Computed values

According to SevenNet-l3i5 (machine-learned potential), L12 Au<sub>3</sub>Ni has a polycrystalline longitudinal sound velocity of 3.583 km s⁻¹, an aggregate shear-wave velocity V<sub>S</sub> of 1.314 km s⁻¹ and a θ<sub>D</sub> from elastic constants of 174.8 K.
According to PBEsol, Al<sub>4</sub>AsP<sub>2</sub>Sb (Pmm2) has a polycrystalline longitudinal sound velocity of 6.149 km s⁻¹, an aggregate shear-wave velocity V<sub>S</sub> of 3.433 km s⁻¹ and a θ<sub>D</sub> from elastic constants of 399.8 K.
At the PET-OMAD-S (machine-learned potential) level, Ag<sub>7</sub>Li (Fm-3m) (same cell size and shape as LiPt<sub>7</sub>) shows a polycrystalline longitudinal sound velocity of 4.798 km s⁻¹, an aggregate shear-wave velocity V<sub>S</sub> of 2.273 km s⁻¹ and a θ<sub>D</sub> from elastic constants of 311.9 K.
At the SevenNet-0 (machine-learned potential) level, cubic perovskite LaO<sub>3</sub>Sc (Pm-3m) (same cell size and shape as ScInO<sub>3</sub>) shows a polycrystalline longitudinal sound velocity of 6.957 km s⁻¹, an aggregate shear-wave velocity V<sub>S</sub> of 3.878 km s⁻¹ and a θ<sub>D</sub> from elastic constants of 538.9 K.
According to PBE, Cu<sub>2</sub>Ni (Fm-3m) has a polycrystalline longitudinal sound velocity of 4.155 km s⁻¹, an aggregate shear-wave velocity V<sub>S</sub> of 1.080 km s⁻¹ and a θ<sub>D</sub> from elastic constants of 152.8 K.
According to PET-OMAD-S (machine-learned potential), Hf<sub>3</sub>InN<sub>4</sub> (Pm-3m) has a polycrystalline longitudinal sound velocity of 5.677 km s⁻¹, an aggregate shear-wave velocity V<sub>S</sub> of 3.220 km s⁻¹ and a θ<sub>D</sub> from elastic constants of 468.6 K.
According to SevenNet-0 (machine-learned potential), In<sub>2</sub>O<sub>7</sub>Os<sub>2</sub> (Fd-3m) has a polycrystalline longitudinal sound velocity of 5.417 km s⁻¹, an aggregate shear-wave velocity V<sub>S</sub> of 2.721 km s⁻¹ and a θ<sub>D</sub> from elastic constants of 397.8 K.
At the PET-OMat-S (machine-learned potential) level, ThPtSn (F-43m) shows a polycrystalline longitudinal sound velocity of 3.820 km s⁻¹, an aggregate shear-wave velocity V<sub>S</sub> of 1.923 km s⁻¹ and a θ<sub>D</sub> from elastic constants of 215.7 K.
According to r2SCAN, AlGeSc<sub>3</sub> (Pm-3m) has a polycrystalline longitudinal sound velocity of 6.277 km s⁻¹, an aggregate shear-wave velocity V<sub>S</sub> of 3.746 km s⁻¹ and a θ<sub>D</sub> from elastic constants of 421.5 K.
According to SevenNet-0 (machine-learned potential), vacancy-ordered double perovskite rubidium hexachlorozirconate has a polycrystalline longitudinal sound velocity of 2.140 km s⁻¹, an aggregate shear-wave velocity V<sub>S</sub> of 1.072 km s⁻¹ and a θ<sub>D</sub> from elastic constants of 113.2 K.
At the MACE-MPA-0 (machine-learned potential) level, Fe2Co21B6 (Fm-3m) shows a polycrystalline longitudinal sound velocity of 6.724 km s⁻¹, an aggregate shear-wave velocity V<sub>S</sub> of 3.650 km s⁻¹ and a θ<sub>D</sub> from elastic constants of 566.4 K.
Experimentally, AgInTe2 (I-42d) has a transverse speed of sound of 1.5 km/s (at room temperature, by ultrasonic pulse-echo, on a polycrystal) and a Debye temperature of 156 K (calorimetric, low-temperature heat capacity). Experimentally, AgInTe2 (diamond-like, I-42d) has a longitudinal speed of sound of 3.159 km/s (ceramic, ultrasonic resonance interference). At the r2SCAN level, AgInTe2 (P4/mmm) shows a polycrystalline longitudinal sound velocity of 3.493 km s⁻¹, an aggregate shear-wave velocity V<sub>S</sub> of 1.830 km s⁻¹ and a θ<sub>D</sub> from elastic constants of 202.5 K.